First-principles data

- tetragonal MgZn2O3 in P-4m2: r2SCAN+D3(BJ) volume 11.7 Å³/atom
- Ba8Sb3As in Amm2: r2SCAN+SOC volume 42.4 Å³/atom
- Au5Zn in P2/m: hybrid DFT (HSE06) volume 17.1 Å³/atom
- tetragonal PdCu4 in I4/m, uniaxial strain ε = +2.25% along [001]: MEAM (force field) volume 12.0 Å³/atom; vs measured: unstrained PdCu4 (P42/m): volume = 12.44 Å³/atom (diffraction)
- breithauptite (nickel monoantimonide) in P63/mmc: DFT (LDA) volume 16.6 Å³/atom; vs measured: volume = 17.22 Å³/atom (diffraction)
- trigonal Sr3Ti2PbO9 in P-3m1: MACE-MPA-0 (machine-learned potential) volume 13.3 Å³/atom
- orthorhombic TaTiSi2 in Amm2: SG4 volume 14.7 Å³/atom
- InGaAl4P2Sb4 in Cm: rev-vdW-DF2 volume 27.6 Å³/atom
- MgPbP2 in I-42d: DFT (LDA) volume 25.4 Å³/atom
- tetragonal Ni4Al in I4/m: DFT (LDA) volume 10.5 Å³/atom
- wurtzite GaN in P63mc, +2.4% uniaxial strain along [11-20]: DFT (r2SCAN) volume 11.6 Å³/atom; vs measured: unstrained GaN (P63mc): volume = 11.52 Å³/atom (diffraction)
- tetragonal SmAg2In in I4/mmm: SevenNet-l3i5 (machine-learned potential) volume 22.3 Å³/atom; vs measured: SmAg2In (Fm-3m): volume = 21.45 Å³/atom (diffraction)
- orthorhombic InGaAl2N4 in Amm2: DFT (r2SCAN) volume 11.9 Å³/atom
- orthorhombic PtCu3 in Cmmm: DFT-PBEsol volume 12.4 Å³/atom
- monoclinic Mg2ScPd2 in C2/m: PET-MAD-S 1.6 (machine-learned potential) volume 17.6 Å³/atom
- hexagonal trinickel nitride in P6322: r2SCAN+rVV10 volume 9.5 Å³/atom
- RhB in P63/mmc: MS-PBEl volume 10.1 Å³/atom
- rhombohedral Al3GaSb3P in R3m: PET-OMat-S (machine-learned potential) volume 27.6 Å³/atom
- monoclinic MgCdZn2S4 in Cm: r2SCAN+SOC volume 21.7 Å³/atom
- tetragonal HfIrRh2 in P4/mmm: DFT-PBEsol volume 14.9 Å³/atom
- trigonal Mn2OSe in P3m1, at 1 GPa: hybrid DFT (HSE06) volume 19.0 Å³/atom
- B2 CoFe in Pm-3m, biaxially strained by +2.4% in the (110) plane: DFT-PBEsol volume 11.3 Å³/atom; vs measured: unstrained CoFe (Pm-3m): volume = 11.66 Å³/atom (diffraction)
- trigonal CdZn3SSe3 in P3m1: Stillinger-Weber (force field) volume 23.2 Å³/atom
- tetragonal silver metaborate in I-42d: DFT (LDA) volume 8.9 Å³/atom
- trigonal InGa3P2Sb2 in P3m1, biaxially strained by +1.5% in the (0001) plane: DFT-PBEsol volume 26.2 Å³/atom
- rhombohedral ordered Sn0.1Ge0.1Si0.8 in R3m: PET-MAD-S 1.6 (machine-learned potential) volume 21.7 Å³/atom
- orthorhombic SrAgZn2Sn in Imm2: N12 volume 22.2 Å³/atom
- rhombohedral Zr3N2 in R-3c: hybrid DFT (HSE06) volume 14.3 Å³/atom
- cubic polonium(IV) oxide in Fm-3m, biaxially strained by +1% in the (001) plane: hybrid DFT (HSE06) volume 13.5 Å³/atom; vs measured: unstrained PoO2 (Fm-3m): volume = 14.93 Å³/atom (diffraction)
- Co6SiGe in Fm-3m: hybrid DFT (HSE06) volume 11.9 Å³/atom
- SnHgTeSe in Cm: DFT (r2SCAN) volume 33.1 Å³/atom
- GaBAs2 in P3m1, +1.2% biaxial strain in the (0001) plane: SCAN volume 18.3 Å³/atom